DFT results

Within revPBE, orthorhombic samarium chromite is found to have an energy of formation of -2.60 eV per atom.
Within BEEF-vdW, with its ensemble's spread, CsCl-type YAu is found to have an energy of formation of -0.84 eV per atom.
As measured, PdS (P42/m) has a formation enthalpy of -75 kJ/mol, or -0.389 eV/atom. tetragonal palladium sulfide was studied in r2SCANh, where its energy of formation equals -0.52 eV per atom.
Within vdW-DF3-opt2, Sr3Cu2Sc2O5S2 (space group No. 139) is found to have an energy of formation of -2.61 eV per atom.
In the lab, Ni2P (P-62m) shows a formation enthalpy of -44 kcal/mol (298 K). hexagonal dinickel phosphide was studied in DFT-r2SCAN, where its energy of formation equals -0.48 eV per atom.
When PtSi (Pnma) is measured, the formation enthalpy is -120 kJ/mol, or -0.62 eV/atom (298.15 K). Within DFT-PBEsol, orthorhombic PtSi (space group Pnma) is found to have an energy of formation of -0.74 eV per atom.
Within optB88-vdW, wolframite-type indium niobate is found to have an energy of formation of -2.48 eV per atom.
Experiment gives Ni3S4 (Fd-3m) a formation enthalpy of -301.2 kJ/mol (298 K). Ni3S4 (space group Fd-3m) was studied in BEEF-vdW, with its ensemble's spread, where its energy of formation equals -0.33 eV per atom.
Within r2SCAN+U, LuFe2O4 (space group R-3m) is found to have an energy of formation of -2.41 eV per atom.
When RbCl (Fm-3m) is measured, the formation enthalpy is -435 kJ/mol, or -2.25 eV/atom (NaCl type). Within optB86b-vdW, rock-salt RbCl (space group Fm-3m) is found to have an energy of formation of -2.15 eV per atom.
CuHg(SeO3)2 (space group No. 14) was studied in DFT-r2SCAN, where its energy of formation equals -0.75 eV per atom.
CsNbB2O6 (space group No. 31) was studied in B3LYP, where its energy of formation equals -2.78 eV per atom.
bismuth thiophosphate (BiPS4) (space group No. 73) was studied in vdW-DF-cx, where its energy of formation equals -0.34 eV per atom.
CsSmCdSe3 (space group No. 63) was studied in r2SCANh, where its energy of formation equals -1.67 eV per atom.
When NdB4 (P4/mbm) is measured, the formation enthalpy is -266 kJ/mol, or -0.552 eV per atom (give or take 0.016, at 298 K). Within HSE06+D3, neodymium tetraboride (NdB4) (space group No. 127) is found to have an energy of formation of -0.68 eV per atom.
When Pt5Se4 (P21/c) is measured, the formation enthalpy is -242.7 kJ/mol, or -0.2795 eV/atom (monoclinic, 298 K). luberoite (Pt5Se4) was studied in r2SCAN+rVV10, corrected for spin-orbit coupling, where its energy of formation equals -0.34 eV per atom.
Experimentally, PdTe2 (P-3m1) has a formation enthalpy of -75.75 kJ/mol (298.15 K, solution calorimetry). palladium ditelluride (PdTe2) (space group No. 164) was studied in r2SCAN+D3, where its energy of formation equals -0.35 eV per atom.
YNiAl2 (space group No. 63) was studied in r2SCAN+rVV10, where its energy of formation equals -0.68 eV per atom.
Within rev-vdW-DF2, L21 Pd2ZrIn is found to have an energy of formation of -0.71 eV per atom.
Within vdW-DF3-opt2, NaGe3P3 (space group No. 26) is found to have an energy of formation of -0.18 eV per atom.
In the lab, AgI (P63mc) shows a formation enthalpy of -61.8 kJ/mol (iodargyrite, 298 K). Within revPBE, β-silver iodide is found to have an energy of formation of -0.29 eV per atom.
Within HSEsol, europium(II) tungstate (EuWO4) (space group No. 88) is found to have an energy of formation of -2.71 eV per atom.
Tl4Ta2S11 (space group No. 2) was studied in HSEsol, where its energy of formation equals -0.63 eV per atom.
Within rVV10, cesium germanium iodide (CsGeI3) (space group No. 160) is found to have an energy of formation of -0.87 eV per atom.